formula  symmetry  experiment  method  result
cubic perovskite KCoF3  -  a = 4.069 Å  HSEsol  lattice parameter along the a axis 4.026 Å
Pb2V2O5(SeO3)2  P-1  -  vdW-DF-cx  lattice parameter along the a axis 6.814 Å; b 7.157 Å; lattice constant c 9.801 Å; α 96.66 °; lattice angle β 93.11 °; angle between the a and b axes 95.43 °